| Crystal | Space group | experiment | Theory | Volume per atom [Å^3/atom] |
|---|---|---|---|---|
| SrAg2O2 | I41/amd | - | MACE-MPA-0 (machine-learned potential) | 17.6 |
| KRb3Bi8 | P-4m2 | - | PBE | 38.6 |
| trigonal Sn2GeSe6 | P-31m, no. 162 | - | r2SCAN+D3(BJ) | 25.2 |
| cubic Li2O | Fm-3m, no. 225 | volume 8.18 Å³/atom (diffraction) | PBE | 8.2 |
| rhombohedral TiGa3O6 | R3, no. 146 | - | PBEsol | 10.0 |
| orthorhombic Pb4S2TeSe | Fmm2, no. 42 | - | PBEsol | 28.8 |
| monoclinic Pb3ZrTi2O9 | Pm, no. 6 | - | r2SCAN | 13.4 |
| rhombohedral Bi2SSe2 | R-3m, no. 166 | - | PBE+D3(BJ) | 27.1 |
| cubic CsTlF3 | Fm-3m, no. 225 | - | PET-OMAD-S (machine-learned potential) | 21.6 |
| Be2ZnCdSe3Te | Pmm2 | - | r2SCAN+D3(BJ) | 22.1 |
| monoclinic Sc6Al3InN10 | Pm, no. 6 | - | PBEsol | 10.5 |
| monoclinic HfTi5N6 | C2/m, no. 12 | - | r2SCAN | 9.9 |
| orthorhombic Sb4Se3S3 | Pmn21, no. 31 | - | SevenNet-0+D3(BJ) (machine-learned potential) | 24.8 |
| fcc Cu | - | volume 11.49 Å³/atom (180 K, diffraction) | MACE-MPA-0 (machine-learned potential) | 12.1 |
| orthorhombic In4P3As | Amm2, no. 38 | - | GFN1-xTB (tight binding) | 26.9 |
| orthorhombic Al2BN3 | Cmc21, no. 36 | - | PBE | 8.9 |